formula, space group, case, experiment, theory, remark, result
monoclinic TiZrS4, P21/m, -, -, LDA, -, calculated E_g^dir 0.326 eV
zinc-blende SiGe, F-43m, "+1.6% biaxial strain in the (110) plane, other dimensions held", -, PBEsol, -, E_strain 6.461 meV per atom; mean in-plane stress σ_∥ (positive = tensile) 3.054 GPa
MoReSe4, P-6m2, -, -, SCAN, doubtful: it includes the strain energy of another functional's geometry, formation energy -0.34 eV per atom
cubic Pb2OsLiO6, Fm-3m, -, -, MACE-MPA-0 (machine-learned potential), -, frequency of the lowest Γ-point optical mode (negative values denote imaginary frequencies) -160.8 cm^-1
tetragonal SrBaSi4, I-4m2, ε_biax = +0.75% in the (001) plane, -, PET-OMAD-S (machine-learned potential), -, E_strain 0.788 meV per atom; mean in-plane stress σ_∥ (positive = tensile) 0.693 GPa
trigonal MoTa2, P-3m1, keeping the W2Mo lattice, -, optB88-vdW, -, calculated band gap 0.00 eV
orthorhombic CuCoNb, Imma, -, -, PBEsol, -, net magnetization 0.10 μ_B/atom
monoclinic MnMg3O4, C2/m, +0.75% strain applied along the [001] axis, -, PBEsol, -, unit-cell edge length a 10.02 Å; length of lattice vector b 2.993 Å; lattice constant c 5.272 Å; density 4.096 g/cm³; mean nearest-neighbour distance 2.112 Å; shortest Mg–neighbor distance in the first coordination shell 2.090 Å
orthorhombic SnGeO4, Cmmm, -, -, SevenNet-l3i5 (machine-learned potential), -, formation energy -1.58 eV per atom
h-RuHfP, -, ε_biax = -1% in the (11-20) plane, -, PBEsol, -, density of states N(E) averaged over approximately E_F ± 0.2 eV 0.581 states/eV per atom; E_strain 3.736 meV per atom; mean in-plane stress σ_∥ (positive = tensile) -4.172 GPa
tetragonal Hg4CdS5, I-4m2, -, -, r2SCAN+D4, -, V/N 25.7 Å^3/atom
Ga2PAs, R3m, -, -, PET-OMat-S+D3(BJ) (machine-learned potential), -, compression modulus 74 GPa
trigonal ZnCoO2, P3m1, ordered P3m1 structure with 50% unlike-atom pairs, -, SCAN, -, max. atomic spin moment m_s 2.627 μB
rhombohedral ZrLi2SeO6, R-3, keeping the Li2ZrTeO6 lattice, -, HSE06@PBE, -, calculated E_g^dir 3.844 eV
tetragonal NbSnPb2O6, P4/mmm, -, -, LDA, -, unit-cell edge length a 4.043 Å; lattice constant c 8.071 Å; density 9.088 g/cm³; mean nearest-neighbour distance 2.167 Å; shortest O–neighbor distance in the first coordination shell 1.966 Å; longest O bond length in the first coordination shell 2.069 Å
Cs2CuNiF6, P4/mmm, -, -, PBE+U, -, net magnetization 0.00 μ_B/atom
orthorhombic TiZrSr2O6, Amm2, -, -, rigid-ion Morse (force field), doubtful, compression modulus 175 GPa
ZrHfSiGe, Pmm2, -, -, PET-OMat-S (machine-learned potential), without LO-TO splitting, ω_max(Γ) 332 cm^-1
monoclinic GeSi2O6, C2, keeping the ZrSi2O6 lattice, -, PBE, -, electron band mass 0.57 m_e
cubic spinel Ge3N4, -, -, "density = 6.57 g/cm³ (γ, spinel), a = 8.213 Å (γ, spinel)", PBE, -, density 6.337 g/cm³; mean nearest-neighbour distance 1.945 Å; unit-cell edge length a 8.312 Å; minimum Ge–neighbor distance d_min 1.918 Å
monoclinic PdPtIr2Si4, Pm, -, -, r²SCAN, -, density of states N(E) averaged over approximately E_F ± 0.2 eV 0.132 states/eV per atom
cubic Fe4HfTi, F-43m, -, -, PET-OMat-S (machine-learned potential), -, compression modulus 119 GPa
hexagonal RuMnAs, P-62m, ε_biax = +3% in the (0001) plane, -, PBEsol, -, perpendicular strain ε_⊥ along the (0001) normal -4.020 %
tetragonal La2MgO4, I4/mmm, ε_biax = -0.8% in the (001) plane, -, LAK, doubtful, hole effective mass (harmonic mean over directions) 2.200 m_e
tetragonal Ba3Si2, P43212, -, -, SevenNet-l3i5 (machine-learned potential), -, V/N 34.3 Å^3/atom
monoclinic SnWS3Te, P21/m, -, -, rVV10, -, frequency of the lowest Γ-point optical mode (negative values denote imaginary frequencies) 16.84 cm^-1
WMoSe2Te2, P3m1, +0.75% biaxial strain in the (0001) plane, -, PBE+D3(BJ), doubtful, average high-frequency dielectric constant 15.85; mean long-wavelength refractive index 3.981
low-temperature monoclinic BiPO4, -, -, "band gap = 3.92 eV (powder, diffuse reflectance)", PBEsol, -, calculated band gap 3.81 eV
BaSrRuO4, I4mm, "-4.5% biaxial strain in the (001) plane, other dimensions held", -, PBEsol, -, mean nearest-neighbour distance 2.109 Å; shortest Sr–neighbor distance in the first coordination shell 2.511 Å; longest Sr bond length in the first coordination shell 2.627 Å
BiSbSe3, -, "sheet, biaxial strain ε_∥ = +1.2%", -, LDA, -, frequency of the lowest Γ-point optical mode (negative values denote imaginary frequencies) 48.10 cm^-1
monoclinic Mo2F5, C2/c, -, -, PET-OMat-S (machine-learned potential), not the ground state; doubtful: it relaxed to a cell whose proportions differ from the given one's by over 8%, V/N 16.9 Å^3/atom
monoclinic InAuI4, C2/m, at 3 GPa, -, BLYP+D3, -, calculated band gap 0.00 eV